{"formula": "h-boron nitride", "sg": "P63/mmc", "xc": "LDA", "cell volume per atom [A^3/atom]": 8.6, "experimental value": "volume 9.04 Å³/atom (diffraction)"}
{"formula": "orthorhombic TaLa3O7", "sg": "C2221", "xc": "r²SCAN", "crystallographic density D_x [g/cm^3]": 7.031, "mean nearest-neighbour distance [angstrom]": 2.159, "lattice parameter a [angstrom]": 7.742, "lattice constant b [angstrom]": 11.07, "c-axis length [angstrom]": 7.821, "mean radius of the first coordination shell around the lanthanum site [angstrom]": 2.492}
{"formula": "tetragonal GaAlCu2S4", "sg": "I-4", "xc": "r²SCAN", "lowest Γ-point phonon frequency excluding acoustic modes (imaginary reported as negative) [cm⁻¹]": 83.02, "orientationally averaged electronic relative permittivity ε_r,∞": 6.651, "directionally averaged long-wavelength refractive index": 2.579}
{"formula": "cubic Co2LiGe", "sg": "Fm-3m", "xc": "PET-OMAD-S (machine-learned potential)", "Hill-averaged shear modulus G_H [GPa]": 99.07, "E_VRH [GPa]": 247.6, "second-order elastic constant C11 [GPa]": 259.2, "second-order elastic constant C12 [GPa]": 117.6, "second-order elastic constant C44 [GPa]": 124.1, "ν_VRH": 0.250}
{"formula": "rhombohedral Al2ScYO6", "sg": "R-3", "xc": "r²SCAN", "ε(0)": 15.2}
{"formula": "rhombohedral In5P3Sb2", "sg": "R3m", "xc": "PET-OMAD-S (machine-learned potential)", "Hill-averaged shear modulus G_H [GPa]": 23.22, "E_VRH [GPa]": 60.78, "second-order elastic constant C11 [GPa]": 85.75, "second-order elastic constant C12 [GPa]": 36.53, "second-order elastic constant C13 [GPa]": 33.18, "second-order elastic constant C33 [GPa]": 99.43}
{"formula": "trigonal Sn2GeS3Se3", "sg": "P3m1", "xc": "HSE06+D3(BJ)", "calculated VBM–CBM gap [eV]": 0.92}
{"formula": "tetragonal ZnMgO2", "sg": "P-4m2", "xc": "PET-OMAD-S (machine-learned potential)", "bulk modulus B_0 [GPa]": 129}
{"formula": "rhombohedral Ga5P4Sb", "sg": "R3m", "case": "P = 6 GPa", "xc": "SG4", "lowest Γ-point phonon frequency excluding acoustic modes (imaginary reported as negative) [cm⁻¹]": 31.60}
{"formula": "V3Te", "sg": "Pm-3m", "xc": "HISS", "near-Fermi-level density of states (DOS, window half-width ≈ 0.2 eV) [states/eV per atom]": 0.436, "mean Fermi speed [10⁵ m/s]": 4.003}
{"formula": "monoclinic Al4GaInP2Sb4", "sg": "Cm", "xc": "PET-OMat-S (machine-learned potential)", "polycrystalline longitudinal sound velocity [km/s]": 4.750, "v_t (polycrystal) [km/s]": 2.700, "θ_D^el [K]": 295.4}
{"formula": "hexagonal TiSiC2", "sg": "P63mc", "case": "fixed HfSiC2 cell", "xc": "r²SCAN", "mean nearest-neighbour distance [angstrom]": 1.983, "mean bond length between the Ti site and its 4 nearest neighbours [angstrom]": 2.086}
{"formula": "tetragonal Ag6S2Se", "sg": "I4/mmm", "xc": "HISS", "calculated VBM–CBM gap [eV]": 0.00}
{"formula": "Sn2HfS2Se4", "sg": "P3m1", "xc": "r2SCAN+rVV10", "calculated min. direct gap [eV]": 1.246}
{"formula": "trigonal HgYCsF6", "sg": "P312", "xc": "HSE06+BSE", "E_b (lowest direct exciton) [eV]": 2.280, "optical gap (lowest bright exciton) [eV]": 3.829, "BSE refractive index at 589 nm": 1.546}
{"formula": "SrMgCu2Hg2", "sg": "P-3m1", "xc": "r2SCAN-L", "near-Fermi-level density of states (DOS, window half-width ≈ 0.2 eV) [states/eV per atom]": 0.420}
{"formula": "triclinic Ga3InSe4I4", "sg": "P1", "xc": "r2SCAN+D3(BJ)", "enthalpy of formation [eV/atom]": -0.75}
{"formula": "trigonal Al2Ga4PSb5", "sg": "P3m1", "xc": "LDA", "enthalpy of formation [eV/atom]": -0.18}
{"formula": "B3 beryllium sulfide", "case": "-1% uniaxial deformation along [110]", "xc": "PET-OMat-S+D3(BJ) (machine-learned potential)", "lattice thermal conductivity at 300 K, averaged over x, y and z [W/(m·K)]": 226.2, "average lattice thermal conductivity of the isotopically pure crystal at 300 K [W/(m·K)]": 252.3}
{"formula": "monoclinic Cu2MgGeTeSe3", "sg": "Cm", "xc": "PET-OMAD-S (machine-learned potential)", "cell volume per atom [A^3/atom]": 23.6}
{"formula": "hexagonal AlInTi4C2", "sg": "P-6m2", "xc": "PET-MAD-S 1.6 (machine-learned potential)", "second-order elastic constant C44 [GPa]": 104.9, "ν_VRH": 0.190, "polycrystalline longitudinal sound velocity [km/s]": 7.274, "v_t (polycrystal) [km/s]": 4.501, "θ_D^el [K]": 606.8}
{"formula": "trigonal MoSiC2", "sg": "P3m1", "xc": "MACE-MPA-0 (machine-learned potential)", "cell volume per atom [A^3/atom]": 11.5}
{"formula": "Zn2Sc2Zr", "sg": "I4/mmm", "xc": "GGA-PBEsol", "remark": "without LO-TO splitting", "highest phonon wavenumber at q = 0 (without LO–TO splitting) [cm⁻¹]": 197}
{"formula": "cubic TlLu3C", "sg": "Pm-3m", "xc": "LDA", "remark": "without LO-TO splitting", "highest phonon wavenumber at q = 0 (without LO–TO splitting) [cm⁻¹]": 391}
{"formula": "Ag4Cu", "sg": "I4/mmm", "xc": "r²SCAN", "remark": "without LO-TO splitting", "highest phonon wavenumber at q = 0 (without LO–TO splitting) [cm⁻¹]": 188}
{"formula": "rhombohedral Ti2LiIO6", "sg": "R3", "xc": "GGA-PBEsol", "enthalpy of formation [eV/atom]": -2.12}
{"formula": "ScTaB4", "sg": "P6/mmm", "xc": "r2SCAN+SOC", "cell volume per atom [A^3/atom]": 9.4}
{"formula": "cubic GaNbO4 (gallium niobate)", "sg": "F-43m", "case": "uniaxially strained by +1.5% along [110], zero transverse strain", "xc": "PBEsol+DMFT", "largest lasting magnetic moment of any d shell in the paramagnetic regime [μB]": 0.000, "largest instantaneous d-shell moment m_inst [μB]": 1.388}
{"formula": "cubic Ru3Mo", "sg": "Pm-3m", "xc": "GGA-PBEsol", "near-Fermi-level density of states (DOS, window half-width ≈ 0.4 eV) [states/eV per atom]": 0.922, "highest phonon frequency at q = 0 for the cell used in the calculation [cm⁻¹]": 232.3}
{"formula": "rhombohedral HgK2Rb2P2", "sg": "R-3m", "xc": "GGA-PBEsol", "cell volume per atom [A^3/atom]": 37.0}
{"formula": "rhombohedral Pt4P3N5", "sg": "R3", "xc": "MS-PBEl", "enthalpy of formation [eV/atom]": 0.10}
{"formula": "rhombohedral AuPd2RhMg4", "sg": "R-3m", "case": "+2% uniaxial deformation along [0001]", "xc": "r2SCAN+SOC", "near-Fermi-level density of states (DOS, window half-width ≈ 0.2 eV) [states/eV per atom]": 0.402, "ΔE vs. the undeformed cell [meV per atom]": 3.059, "σ (uniaxial, tension positive) [GPa]": 3.064}